DFT results

| formula | symmetry | system | theory | result | experimental value |
|---|---|---|---|---|---|
| BaCdO2 | Pnma | on the lattice of SrCdO2 | r2SCAN+D4 | calculated direct band gap 1.817 eV | - |
| chalcopyrite zinc tin nitride | - | at 7.5 GPa | DFT-LDA | calculated direct band gap 0.403 eV | - |
| Zn2MgO3 | I-4m2 | -2.25% biaxial strain in the (110) plane, other dimensions held | PBEsol+D3 | calculated direct band gap 1.613 eV | Zn2MgO3 (alloy, P63mc): band gap = 3.99 eV (film, optical transmission) |
| InGa2AlP4 | P-4m2 | +0.5% biaxial strain in the (001) plane | revM06 | calculated direct band gap 3.373 eV | - |
| stannite ZnAg2GeS4 | - | - | HSE12s | calculated direct band gap 1.905 eV; mh* (harmonic average over directions) 0.474 mₑ | band gap = 2.5 eV (tetragonal) |
| plumbous oxide | P2_13 | - | SCAN | calculated direct band gap 2.514 eV | PbO (P4/nmm): smallest direct gap = 2.84 eV (300 K, optical absorption) |
| ZnCdSe2 | Pmc2_1 | - | DFT-LDA | calculated direct band gap 0.869 eV | ZnCdSe2 (alloy, F-43m): band gap = 2.1 eV (experimental value quoted from Adachi's 2009 compilation) |
| tellurium(VI) oxide | R-3c | at 8 GPa | DFT-LDA | calculated direct band gap 1.766 eV | - |
| SrSc2O4 | Ama2 | +0.5% biaxial strain in the (010) plane | DFT-LDA | calculated direct band gap 3.562 eV | - |
| Cd3ZnSTe3 | R3m | - | B1WC | calculated direct band gap 1.105 eV | - |
| tetradymite-type Bi2Te2Se | - | +3.6% shear strain between [11-20] and [1-100] | evGW0@r2SCAN | calculated direct band gap 0.621 eV | Bi2Te2Se (R-3m): band gap = 0.3 eV (n-type) |
| Bi2Au2O2SSe | P4mm | - | HSE06 hybrid DFT | calculated direct band gap 1.280 eV | - |
| PbGe4SiN8 | R3m | - | HSE06 hybrid DFT | calculated direct band gap 1.990 eV | - |
| AlGaIn2N4 | P3m1 | - | HSE12s | calculated direct band gap 1.666 eV | - |
| ZnCd2CaSe4 | R3m | - | r2SCAN meta-GGA | calculated direct band gap 1.329 eV | - |
| TlSeS | P2_1/c | - | HSE06 hybrid DFT | calculated direct band gap 1.722 eV | - |